DFT results

Calculations on a neutral Ta-on-Zr antisite in ZrTaC2 (R-3m) (28-atom cell) with r2SCAN meta-GGA yield an electronic DOS in a window of about ±0.4 eV centered on the Fermi energy of 0.270 states/eV per atom. With DFT (PBE), we obtain for a neutral V_Cu center in L11 CuPt (32-atom supercell) an electronic DOS in a window of about ±0.4 eV centered on the Fermi energy of 0.574 states/eV per atom. Calculations on a Br_Se center in monoclinic Pt2S2SeTe (Pm, No. 6) (substituted fraction x = 1/4) with vdW-DF-C09 yield an electronic DOS in a window of about ±0.4 eV centered on the Fermi energy of 0.317 states/eV per atom. With rev-vdW-DF2, we obtain for an As_Te center (next to 3 Pt) in rhombohedral PtPdTe2 (R3m, No. 160) (x_As = 7.14%) an electronic DOS in a window of about ±0.4 eV centered on the Fermi energy of 0.491 states/eV per atom. With WC, we obtain for rhombohedral NbTiC2 (R-3m, No. 166) an electronic DOS in a window of about ±0.4 eV centered on the Fermi energy of 0.321 states/eV per atom. With DFT (PBE), we obtain for a Zr_Sc center in orthorhombic ScS (Immm, No. 71) (12.5% Zr doping, -0.75% biaxial strain in the (110) plane) an electronic DOS in a window of about ±0.4 eV centered on the Fermi energy of 0.517 states/eV per atom. Calculations on a neutral Be-on-Ni antisite in Be4NiSi (F-43m) (24-atom cell) with WC yield an electronic DOS in a window of about ±0.4 eV centered on the Fermi energy of 0.236 states/eV per atom. With r2SCAN meta-GGA, we obtain for fcc Co an electronic DOS in a window of about ±0.4 eV centered on the Fermi energy of 0.747 states/eV per atom, a spin polarization around the Fermi energy of -66.66 % and a largest on-site spin moment of 1.921 μ_B. Experimentally, Co (cubic close-packed (fcc), nanocrystalline, Fm-3m) has an ordered moment of 1.8 μB (film, 21.6 nm, for Co, 300 K, SQUID magnetometry).